According to EAM (force field), the W-Mo compound W5Mo2 (space group Fmmm) has an atomic volume of 15.8 Å³ per atom.
At the PBEsol level, β-Si3N4 (space group P63/m) shows a computed lowest direct bandgap of 4.279 eV. Measurements on Si3N4 (Fd-3m) find a band gap of 5.05 eV.